First-principles data

Within PBEsol, ZrTa₂ (P6₃/mmc, #194) is found to have a minimum optical phonon frequency ω_min at the Γ point (imaginary modes negative) of 60.91 cm⁻¹.

Neutral interstitial O (Oᵢ) in Mg₄SnSiO₈ (C2/m, #12) (supercell of 28 atoms) was studied in AM05, where its calculated largest gap near EF equals 2.239 eV and its calculated energy of the lowest unoccupied state relative to the highest occupied state equals 2.239 eV.

A neutral vacant S site (Va_{S}) (site 1 of 4) in CdZn₃S₄ (Cm, #8) (supercell of 32 atoms) was studied in HSE06, where its calculated largest gap near EF equals 2.084 eV and its calculated energy of the lowest unoccupied state relative to the highest occupied state equals 2.084 eV. Experiment gives Cd0.25Zn0.75S (alloy, P63mc) a band gap of 3.2 eV (film, optical absorption).

Within HSE06, NiPdAl2 (P21) is found to have a calculated band gap of 0.00 eV.

Within HISS, the (010) surface of Sc2Te3 (Immm) (8.7 Å film) (remark: doubtful: it includes the strain energy of another functional's geometry) is found to have a γ_surf of 0.31 J/m2.

The (101̄0) facet of MnCuGa (P6₃/mmc, #194) (slab thickness = 10.6 Å) was studied in r²SCAN, where its magnetization M equals 1.24 Bohr magnetons per atom.

Within r²SCAN, Ag3CuCo2Sn2 (R-3m) is found to have a density of states within about 0.4 eV of the Fermi energy of 0.424 states/eV per atom.

The (110) facet of IrRhZnSi (F4̄3m, #216) (slab thickness = 8.4 Å) was studied in BEEF-vdW (remark: doubtful: it includes the strain energy of another functional's geometry), where its γ_surf equals 1.20 J/m2.

Within GAM, a neutral K antisite on the Cs site (K_{Cs}) in CsKCl₂F₂ (I4mm, #107) (supercell of 30 atoms) is found to have a calculated largest gap near EF of 2.990 eV and a calculated energy of the lowest unoccupied state relative to the highest occupied state of 2.990 eV.

Within r²SCAN, a neutral vacant vanadium site (Va_{V}) (site 3 of 3) in HfV₃Al₂C₂ (P3m1, #156) (supercell of 32 atoms) is found to have an average outward breathing displacement of the defect's nearest neighbours of 0.045 Å and a largest displacement of a host atom of 0.074 Å.

Ni₃ZnO₇ (R3̄, #148) was studied in PBEsol, where its average volume per atom equals 10.0 A^3/atom.

Within r2SCAN+D3(BJ), Ca₃Pd₄Al₄ (I4̄2m, #121) is found to have a density of states within about 0.4 eV of the Fermi energy of 0.453 states/eV per atom.